Simulation summary

crystal & symmetry & case & method & remark & result & lab value \\
\hline
(11$\bar{2}$0) rhombohedral As1 Ca2 I1 surface & R$\bar{3}$m & 4.3 Å slab & CHGNet 0.3.0+D3(BJ) (machine-learned potential) & - & surface energy 0.7 J/m² & - \\
rhombohedral Al4 Cd1 P4 Se1 & R3m & neutral P monovacancy (site 2 of 4), 40-atom supercell, elemental reference states & r2SCAN & - & formation energy 4.6 eV & - \\
cubic Al1 Ir1 Ta1 Tc1 & F$\bar{4}$3m & Nb-on-Ta substitution, doped with 25% niobium & r2SCAN+SOC & - & density of states within about 0.4 eV of the Fermi level 0.053 states/eV per atom & - \\
monoclinic Mg3 S1 Se2 & Cc & - & r2SCAN & - & calculated smallest direct gap 3.504 eV & - \\
orthorhombic Ga6 Hf1 V6 & Immm & neutral Hf-on-vanadium antisite defect (site 2 of 2), 26-atom supercell, elemental reference states & PBEsol & - & formation energy 0.8 eV & - \\
(11$\bar{2}$0) rhombohedral In1 Na1 Se2 surface & R$\bar{3}$m & 7.9 Å slab & PBE0@PBE & - & calculated band gap 3.3 eV & - \\
tetragonal Ag1 Cu1 & P4mm & - & PBEsol & - & density of states within about 0.4 eV of the Fermi level 0.284 states/eV per atom & - \\
La2Ti2SiO9 & C2/m & In substituting for Ti (site 1 of 2), 1 in 4 & r2SCANh & - & calculated gap between filled and empty levels 0.467 eV; largest spin moment on one atom 0.295 μB & - \\
AgInTe2 & I-42d & - & DD-r2SCANH & - & calculated widest gap near the Fermi level 1.153 eV; calculated gap between filled and empty levels 1.153 eV & band gap = 1.04 eV \\
rhombohedral Al1 Cr3 Mn2 Se8 & R$\bar{3}$m & S-on-Se substitution (next to 3 Cr and 1 Mn), 1 out of 16 & HSE06 & - & calculated widest gap near the Fermi level 1.196 eV; calculated gap between filled and empty levels 1.196 eV; net spin moment of the cell 38 μB; largest spin moment on one atom 4.504 μB & - \\
hexagonal Cu3 Pt2 Sc3 & P$\bar{6}$2m & - & OFR2 & - & density of states within about 0.4 eV of the Fermi level 0.676 states/eV per atom & - \\
(110) cubic Cd1 Li2 Sb1 surface & Fm$\bar{3}$m & 7.1 Å slab & LDA & - & surface energy 0.7 J/m² & - \\
(010) orthorhombic Ga2 Ir3 La3 surface & Cmcm & 11.8 Å slab & r2SCAN & - & mean distance to the nearest neighbour 2.695 Å; distance between the film's outermost nuclei 9.983 Å; shortest distance between two atoms 2.474 Å & - \\
orthorhombic Al2 Cu1 Mg1 Pd2 Y3 & Amm2 & - & PBEsol & - & volume 20 Å³ per atom & - \\
monoclinic La1 O6 Sr2 Ta1 & P2$_1$/c & Ca-on-La substitution, 1 out of 4 & HSE06 & - & calculated widest gap near the Fermi level 4.952 eV; calculated gap between filled and empty levels 0.159 eV; net spin moment of the cell 1 μB; largest spin moment on one atom 0.252 μB & - \\
(001) orthorhombic Ir6 Mg5 Ti1 surface & Immm & 19.5 Å slab & HISS & - & density of states within about 0.2 eV of the Fermi level 0.280 states/eV per atom & - \\
hexagonal As3 Mo2 & P$\bar{6}$m2 & - & PET-MAD-S 1.6 (machine-learned potential) & - & volume 18 Å³ per atom & - \\
tetragonal rubidium copper trichloride & I4/mmm & neutral Cl-on-Cu antisite defect (4-fold site), 30-atom simulation cell & r2SCAN & - & net spin moment of the cell 0.000 μB; largest spin moment on one atom 0.373 μB & - \\
L10 NiPt & P4/mmm & Ir-on-Pt substitution, 1 out of 16 & PBEsol & doubtful & net spin moment of the cell 14.54 μB & - \\
(100) orthorhombic Mg2 Mn1 Se3 surface & Imm2 & 4.2 Å slab & PBEsol & not the ground state & ionization energy 5.4 eV & - \\
orthorhombic As3 Ga4 N1 & Amm2 & - & HSE06 & - & density of states within about 0.4 eV of the Fermi level 0.080 states/eV per atom & - \\
AtBr3 & Cmc21 & - & PET-MAD-S 1.6+D3(BJ) (machine-learned potential) & doubtful: it relaxed to a cell whose proportions differ from the given one's by over 8% & formation energy -0.4 eV per atom & - \\
(001) tetragonal As2 Mg1 Ni4 surface & P4$_2$/mnm & 3.7 Å slab & r2SCAN & - & surface energy 1.4 J/m² & - \\
Co3NiCu2 & P-6m2 & (11-20) surface, 3.7 Å film & r2SCAN & - & density of states within about 0.2 eV of the Fermi level 0.729 states/eV per atom; largest spin moment on one atom 2.150 μB & - \\
BaSrAg2P2 & P-3m1 & Ge substituting for P, 1 in 8 & HSE06 & doubtful: it includes the strain energy of another functional's geometry & substitution energy 1.5 eV & - \\
tetragonal Al1 Ni2 V1 & P4/mmm & - & AM05 & - & density of states within about 0.4 eV of the Fermi level 0.899 states/eV per atom & - \\
tetragonal Au2 In1 & I4/mmm & Ni-on-Au substitution, 1 out of 18 & SevenNet-0 (machine-learned potential) & - & substitution energy 0.4 eV & - \\
tetragonal Ni2 Si4 Ti1 V1 & I4/mmm & - & r2SCAN+rVV10 & doubtful: it includes the strain energy of another functional's geometry & formation energy -0.4 eV per atom & - \\
(100) tetragonal Au2 Pb1 Y2 surface & P4$_2$/mnm & 7.9 Å slab & r2SCAN & - & work function 3.6 eV & - \\
orthorhombic B2 Ga2 Mo3 & Immm & - & HSE06 & - & calculated band gap 0.0 eV & - \\
Mn2Fe2PdNi3 & P4/mmm & - & PBEsol & - & volume 12 Å³ per atom & - \\
tetragonal Ba3 O4 Pd1 & I4/mmm & - & WC & - & volume 18 Å³ per atom & - \\